With MACE-MPA-0 (machine-learned potential), we obtain for Ti2TaCN2 [P3m1] a bulk modulus of 277 GPa.
Calculations on a freestanding sheet of TiSTe (uniaxially strained by +3% along a shortest lattice vector) with r2SCAN+SOC (remark: doubtful) yield a work function of 5.0 eV.
With GGA-PBEsol, we obtain for Sc2In [P63/mmc] (-1.2% biaxial strain in the (10-10) plane) a density of states within about 0.2 eV of the Fermi level of 1.391 states/eV per atom, an energy relative to the unstrained cell of 2.725 meV/atom and a mean in-plane stress, positive in tension of -1.674 GPa.
Calculations on VCuS2 [P-3m1] with MACE-MPA-0 (machine-learned potential) (remark: not the ground state) yield a shear modulus (Hill average) of 26.06 GPa, a Young's modulus (Hill average) of 70.19 GPa, an elastic constant C11 of 111.8 GPa, an elastic constant C12 of 38.28 GPa, an elastic constant C13 of 63.79 GPa and an elastic constant C33 of 152.4 GPa.
With MACE-MPA-0 (machine-learned potential), we obtain for SnGeSi4 [P3m1] (+0.75% [1-100] uniaxial strain) a lowest optical phonon at the zone centre (negative if imaginary) of 68.45 cm⁻¹.
With r²SCAN, we obtain for V2NaO5 [Pmn21] a calculated gap between filled and empty bands at the mesh's k-points, which can be wider than the band gap (0 if under 0.1 eV) of 0.63 eV.
With MACE-MPA-0 (machine-learned potential), we obtain for YAl2N3 [Cmcm] a formation energy of -1.1 eV/atom.
With GGA-PBEsol, we obtain for Zn2Hg4Se3Te3 [Pm] ((100)-plane biaxial strain: +2%) an energy relative to the unstrained cell of 4.909 meV/atom and a mean in-plane stress, positive in tension of 1.387 GPa.
With GGA-PBE, we obtain for a freestanding sheet of vanadium(IV) selenide (+1% in-plane biaxial strain) an electron affinity of 5.3 eV.
Calculations on lead zirconate titanate 50/50 [I4mm] with GGA-PBEsol yield a lattice constant a of 5.669 Å, a lattice constant c of 8.297 Å, a density of 8.090 g/cm³, a mean distance to the nearest neighbour of 2.051 Å and a shortest distance from Pb to another atom of 2.545 Å.
With DFT-LDA, we obtain for CuAu-ordered GaInSb2 ((001)-plane biaxial strain: -1%) a lowest optical phonon at the zone centre (negative if imaginary) of 40.43 cm⁻¹.
Calculations on Cu2NiPt [C2/m] (at 1.5 GPa) with GGA-PBE yield a lattice constant a of 8.647 Å, a lattice constant b of 2.668 Å, a lattice constant c of 4.453 Å, a density of 12.56 g/cm³, a mean distance to the nearest neighbour of 2.554 Å and a shortest distance from Ni to its first shell of neighbours of 2.560 Å.
Calculations on magnesium metagermanate [R32] ((11-20)-plane biaxial strain: -0.8%) with GGA-PBE yield a mean electron effective mass of 0.30 m_e.
With CHGNet 0.3.0 (machine-learned potential), we obtain for Mg7Li [P-6m2] ((0001)-plane biaxial strain: +0.5%) an energy relative to the unstrained cell of 0.185 meV/atom and a mean in-plane stress, positive in tension of 0.260 GPa.
With PBE+D3(BJ), we obtain for MoW3S3Se5 [P3m1] a lattice constant a of 3.230 Å, a lattice constant c of 25.07 Å, a density of 8.345 g/cm³, a mean distance to the nearest neighbour of 2.471 Å, a shortest distance from S to its first shell of neighbours of 2.416 Å and a longest distance from S to its first shell of neighbours of 2.417 Å.
Calculations on ScSbS3 [Immm] (at 4 GPa) with GGA-PBE yield a density of states within about 0.2 eV of the Fermi level of 0.436 states/eV per atom.
With GGA-PBEsol, we obtain for NaLiB2Cl8 [Amm2] a calculated band gap of 5.4 eV.
With GGA-PBE, we obtain for Mg2GeSnN4 [Pc] ((001)-plane biaxial strain: +2%) a volume of 14 Å³/atom.
Calculations on Ni3Cs2P2I2 [Fmm2] (at 0.5 GPa) with WC yield a calculated band gap of 1.2 eV.
With DFT-LDA, we obtain for PbSnSi6 [R3m] (remark: without LO-TO splitting) a highest zone-center phonon frequency of 450 cm-1.
Calculations on LuYO3 [P3m1] (+1% uniaxial strain along [11-20], other dimensions held) with GGA-PBE yield an energy relative to the unstrained cell of 1.045 meV/atom and a uniaxial stress, positive in tension of 2.442 GPa.
With r²SCAN, we obtain for Mo5Si3 [P63/mcm] (-3% uniaxial strain along [0001], other dimensions held) a mean distance to the nearest neighbour of 2.491 Å, a shortest distance from Mo to its first shell of neighbours of 2.446 Å and a longest distance from Mo to its first shell of neighbours of 3.069 Å.
Calculations on NaBiO2 [P4mm] with MACE-MPA-0 (machine-learned potential) yield a formation energy of -1.4 eV/atom.
Calculations on scandium(III) nitride [P63mc] (cell parameters taken from InN) with DFT-LDA yield a lowest optical phonon at the zone centre (negative if imaginary) of 171.3 cm⁻¹.
With Stillinger-Weber (force field), we obtain for cadmium monosulfide [P63mc] a volume of 25 Å³/atom. When CdS (F-43m) is measured, the volume is 24.81 Å³/atom (diffraction).
With r²SCAN, we obtain for Sn4CuAu3 [P2/m] (uniaxially strained by +3% along [001], zero transverse strain) a mean distance to the nearest neighbour of 2.760 Å, a shortest distance from Au to its first shell of neighbours of 2.728 Å and a longest distance from Au to its first shell of neighbours of 3.006 Å.
With PET-MAD-S 1.6 (machine-learned potential), we obtain for MoWSe6 [P4/mmm] a volume of 29 Å³/atom.
With r2SCAN+D3(BJ), we obtain for W3TaS8 [Pmm2] (at 2 GPa) a volume of 18 Å³/atom.
Calculations on Zn2TlNaF6 [Pmm2] with GGA-PBEsol yield a bulk modulus of 76 GPa.
Calculations on MnCd3ScO6 [R-3c] with PBE+U yield a formation energy of -1.9 eV/atom.
Calculations on ZnMg2O3 [P-3m1] ((0001)-plane biaxial strain: -1%) with rigid-ion Morse (force field) yield an energy relative to the unstrained cell of 2.173 meV/atom and a mean in-plane stress, positive in tension of -3.776 GPa.
Calculations on AgMo [Cmmm] (-1.2% [100] uniaxial strain) with MACE-MPA-0 (machine-learned potential) yield a volume of 17 Å³/atom.